DFT results

Formula	Symmetry	Case	Theory	Result	observed
InGaSSe	-	sheet	r2SCAN	a-axis length 3.821 Å; ⟨dNN⟩ 2.497 Å; distance between the outermost atomic planes 4.966 Å; Ga–neighbour distance averaged over the 4 closest atoms 2.519 Å	-
Rb3InS3	C2/m	-	PBEsol	a-axis length 8.906 Å; unit-cell edge length b 13.56 Å; unit-cell edge length c 7.840 Å	-
tetragonal TiNiCuZn	P4mm	iron-on-nickel substitution, dopant: Fe, 12.5%	PBE	a-axis length 3.016 Å; unit-cell edge length c 5.917 Å; average distance from the impurity site to the 14 nearest atoms 2.749 Å; lattice volume change on a per-atom basis -0.441 %	-
monoclinic Pt₄Ni₃	Cm	silver-on-nickel substitution (site 2 of 3), dopant: Ag, 8.33%	PBEsol	a-axis length 11.51 Å; unit-cell edge length b 2.700 Å; unit-cell edge length c 6.510 Å; average distance from the impurity site to the 12 nearest atoms 2.703 Å; lattice volume change on a per-atom basis 1.550 %	-
orthorhombic ZrTiSi₂	Pmn2₁	tantalum-on-titanium substitution, dopant: Ta, 25%	r2SCAN	a-axis length 3.723 Å; unit-cell edge length b 6.748 Å; unit-cell edge length c 5.170 Å; average distance from the impurity site to the 7 nearest atoms 2.662 Å; lattice volume change on a per-atom basis 0.056 %	-
InGa2N3	P63mc	Zn substituting for In, 1 in 6	PBEsol	a-axis length 3.266 Å; unit-cell edge length c 16.18 Å; average distance from the impurity site to the 4 nearest atoms 1.991 Å; lattice volume change on a per-atom basis -1.746 %	-
rhombohedral yttrium orthoaluminate	R3̄c	-	PBEsol	a-axis length 5.257 Å; unit-cell edge length c 12.60 Å; crystal density 5.417 g/cc; ⟨dNN⟩ 1.956 Å; shortest interatomic distance d_min 1.888 Å	YAlO3 (orthorhombic perovskite, Pnma): density = 5.35 g/cm³
trigonal Sn₃STe₂	P3̄m1	bismuth-on-tin substitution (next to 6 Te), 1/12 substitution	PBE	a-axis length 4.419 Å; unit-cell edge length c 10.73 Å; average distance from the impurity site to the 6 nearest atoms 3.198 Å; lattice volume change on a per-atom basis 0.952 %	-
rhombohedral Pb₂STe	R3̄m	chlorine-on-sulfur substitution, 1/7 substitution	PBEsol	a-axis length 4.394 Å; unit-cell edge length c 21.31 Å; average distance from the impurity site to the 6 nearest atoms 3.155 Å; lattice volume change on a per-atom basis 0.885 %	-
zinc blende ZnO	-	-	PBE	a-axis length 4.618 Å; crystal density 5.490 g/cc; ⟨dNN⟩ 2.000 Å; Zn–neighbour distance averaged over the 4 closest atoms 2.000 Å	a = 4.47 Å (zinc-blende); ZnO (P63mc): density = 5.66 g/cm³ (300 K)
trigonal Ga₅AlAs₆	P3m1	indium-on-gallium substitution (site 3 of 5), 1/20 substitution	PBEsol	a-axis length 4.037 Å; unit-cell edge length c 19.73 Å; average distance from the impurity site to the 4 nearest atoms 2.579 Å; lattice volume change on a per-atom basis 0.876 %	-
GeSi2N4	Pm	C substituting for N (site 2 of 8), 6.25% C	r2SCAN	a-axis length 7.812 Å; unit-cell edge length b 2.958 Å; unit-cell edge length c 7.806 Å; average distance from the impurity site to the 3 nearest atoms 1.839 Å; lattice volume change on a per-atom basis 1.378 %	-
cubic niobium monoxide	Pm3̄m	nitrogen-on-oxygen substitution, 1/12 substitution	PBEsol	a-axis length 4.193 Å; average distance from the impurity site to the 4 nearest atoms 2.057 Å; lattice volume change on a per-atom basis 0.124 %	-
rhombohedral Pb₄SnSe₅	R3̄m	bismuth-on-selenium substitution (site 2 of 3), dopant: Bi, 6.67%	PBE	a-axis length 4.388 Å; unit-cell edge length c 53.84 Å; average distance from the impurity site to the 6 nearest atoms 3.188 Å; lattice volume change on a per-atom basis 1.047 %	-
trigonal magnesium tin nitride	P3m1	oxygen-on-nitrogen substitution (next to 1 Mg and 3 Sn), dopant: O, 5.56%	PBEsol	a-axis length 3.438 Å; unit-cell edge length c 5.528 Å; average distance from the impurity site to the 4 nearest atoms 2.189 Å; lattice volume change on a per-atom basis 0.810 %	-
tetragonal CsAg₄Se₃	P4/mmm	bromine-on-selenium substitution (4-fold site), 1/12 substitution	LDA	a-axis length 4.290 Å; unit-cell edge length c 10.24 Å; average distance from the impurity site to the 4 nearest atoms 2.946 Å; lattice volume change on a per-atom basis 1.455 %	-
tetragonal Co₂NiSi₆	I4/mmm	platinum-on-nickel substitution, 1/5 substitution	PBE	a-axis length 3.812 Å; unit-cell edge length c 16.26 Å; average distance from the impurity site to the 8 nearest atoms 2.473 Å; lattice volume change on a per-atom basis 1.464 %	-
CoCu4	C2/m	Ni substituting for Cu (next to 2 Co and 10 Cu), 8.33% Ni	PBEsol	a-axis length 8.325 Å; unit-cell edge length b 2.472 Å; unit-cell edge length c 6.141 Å; average distance from the impurity site to the 12 nearest atoms 2.496 Å; lattice volume change on a per-atom basis -0.606 %	-
trigonal SnSi₅	P3m1	-	PBE	a-axis length 4.003 Å; unit-cell edge length c 9.835 Å	-
cubic perovskite strontium titanate	-	lutetium-on-strontium substitution, dopant: Lu, 25%	PBE	a-axis length 3.919 Å; average distance from the impurity site to the 12 nearest atoms 2.713 Å; lattice volume change on a per-atom basis -1.362 %	-
MgZnSe2	Cm	N substituting for Se (site 3 of 4), 6.25% N	PBEsol	a-axis length 14.97 Å; unit-cell edge length b 3.999 Å; unit-cell edge length c 7.038 Å; average distance from the impurity site to the 4 nearest atoms 1.998 Å; lattice volume change on a per-atom basis -4.137 %	-
monoclinic NaLiS₂	C2/m	-	PBEsol	a-axis length 6.079 Å; unit-cell edge length b 4.578 Å; unit-cell edge length c 5.936 Å; crystal density 2.135 g/cc; ⟨dNN⟩ 2.393 Å; ∠(a, c) of the conventional cell 117.7 deg	-
monoclinic Hf₂ZrTiN₄	P2/m	oxygen-on-nitrogen substitution (next to 3 Hf, 2 Ti and 1 Zr), dopant: O, 12.5%	r2SCAN	a-axis length 5.486 Å; unit-cell edge length b 3.179 Å; unit-cell edge length c 5.492 Å; average distance from the impurity site to the 6 nearest atoms 2.352 Å; lattice volume change on a per-atom basis 0.664 %	-
orthorhombic BaSi₆N₈	Imm2	-	PBE	a-axis length 8.018 Å; unit-cell edge length b 9.440 Å; unit-cell edge length c 4.886 Å	a = 7.932, b = 9.344, c = 4.836 Å (powder X-ray diffraction, on the paper's own axes)